Simulation summary

Crystal	Space group	System	Functional	Result	experiment
AlGa₄InN₆	P3m1, #156	-	PET-MAD-S 1.6 (machine-learned potential)	shear modulus (VRH average) 97.59 GPa; E_Hill 248.4 GPa; elastic stiffness coefficient c11 323.6 GPa; elastic stiffness coefficient c12 122.3 GPa; elastic stiffness coefficient c13 94.31 GPa; elastic stiffness coefficient c33 372.9 GPa	-
Al2PAs	P3m1	-	GFN1-xTB (tight binding)	elastic stiffness coefficient c44 26.97 GPa; Poisson's ratio (Hill) 0.292; empirically estimated Vickers hardness 4.977 GPa; longitudinal sound speed in the polycrystalline material 6.027 km/s; transverse acoustic velocity v_T in polycrystalline form 3.264 km/s; Debye temperature from elastic wave velocities 390.3 K	-
Cr₂NbSi₆	C222, #21	-	PBE	lattice constant a 4.609 angstrom; b lattice parameter 7.883 angstrom; cell parameter along the c axis 6.427 angstrom; density 5.197 g cm⁻³; average nearest-neighbor distance 2.484 angstrom; distance from chromium to the closest atom in its first coordination shell 2.452 angstrom	-
L12 Au₃Cu	-	-	PBEsol	bulk modulus K 171 GPa	-
GaInN₃Y	Imm2, #44	-	PBEsol	density 7.158 g cm⁻³; average nearest-neighbor distance 2.205 angstrom; lattice constant a 3.232 angstrom; b lattice parameter 4.736 angstrom; cell parameter along the c axis 9.563 angstrom; avg. NN distance at the Ga site (6 neighbors) 2.234 angstrom	-
CCrNbSi	R3m, #160	at 6 GPa	LDA	density of states within about 0.2 eV of the Fermi energy 0.981 states/eV per atom; average v_F 2.542 10⁵ m/s; largest local spin magnetic moment μ_spin 0.000 μ_B	-
O₂Si	Ima2, #46	+1.5% uniaxial strain along [100], other dimensions held	PET-MAD-S 1.6 (machine-learned potential)	ΔE vs. the undeformed cell 1.057 meV atom⁻¹; σ_uniaxial (tensile > 0) 1.255 GPa	-
CdCl2-type NiCl2	R-3m	-1% biaxial strain in the (0001) plane	PBE+D3(BJ)	average volume per atom 19.3 Å³/atom	unstrained NiCl2 (R-3m): volume = 20.31 Å³/atom (diffraction)